Computed values

GW (G₀W₀@PBE) run on Sr2CaMoO6 in #225, P = 1.5 GPa finished: calculated band gap = 3.46 eV; vs experiment: Sr2CaMoO6 (P21/c) at ambient pressure: band gap = 2.7 eV (powder, diffuse reflectance)
DFT (PBEsol) run on Zn5STe4 in #160 finished: calculated band gap = 0.49 eV